First-principles data

wurtzite GaP (space group P63mc); GFN1-xTB (tight binding) (remark: without LO-TO splitting); highest-frequency Γ mode without LO–TO splitting: 314 cm⁻¹; vs experimental value: GaP (F-43m): highest zone-centre phonon = 364.2 cm⁻¹ (far-infrared ellipsometry)
hexagonal C2TeZn5 (space group P-62m, no. 189), biaxial ε_∥ = -3%, (0001) plane; PBE (remark: without LO-TO splitting); highest-frequency Γ mode without LO–TO splitting: 734 cm⁻¹
WAs2 (space group I4/mmm); PBE+D3(BJ) (remark: without LO-TO splitting); highest-frequency Γ mode without LO–TO splitting: 210 cm⁻¹
orthorhombic GeO8SiW2 (space group Cmm2, no. 35); MACE-MPA-0 (machine-learned potential) (remark: without LO-TO splitting); highest-frequency Γ mode without LO–TO splitting: 730 cm⁻¹
chlorargyrite (AgCl), keeping the NaCl lattice; LDA (remark: without LO-TO splitting); highest-frequency Γ mode without LO–TO splitting: 115 cm⁻¹; vs experimental value: unstrained AgCl (Fm-3m): highest zone-centre phonon = 105 cm⁻¹ (290 K, far-infrared reflection)
tetragonal Ge3Si2Sn (space group I-4m2, no. 119), biaxial ε_∥ = +1%, (001) plane; GFN1-xTB (tight binding) (remark: without LO-TO splitting); highest-frequency Γ mode without LO–TO splitting: 334 cm⁻¹
trigonal Ag2AsIPb (space group P3m1, no. 156), biaxial ε_∥ = -1.5%, (0001) plane; MACE-MPA-0 (machine-learned potential) (remark: without LO-TO splitting); highest-frequency Γ mode without LO–TO splitting: 169 cm⁻¹
SnPbSeTe (space group R3m); rVV10 (remark: without LO-TO splitting); highest-frequency Γ mode without LO–TO splitting: 120 cm⁻¹
O3-type NaCrS2 (space group R-3m); PBEsol (remark: without LO-TO splitting); highest-frequency Γ mode without LO–TO splitting: 321 cm⁻¹
cubic F6MnNa2 (space group Fm-3m, no. 225); PBEsol (remark: without LO-TO splitting); highest-frequency Γ mode without LO–TO splitting: 643 cm⁻¹
hexagonal MoNi (space group P-6m2, no. 187); EAM (force field) (remark: without LO-TO splitting); highest-frequency Γ mode without LO–TO splitting: 236 cm⁻¹
tetragonal CoNiSi4 (space group P4/mmm, no. 123), at 1.5 GPa; LDA (remark: without LO-TO splitting); highest-frequency Γ mode without LO–TO splitting: 448 cm⁻¹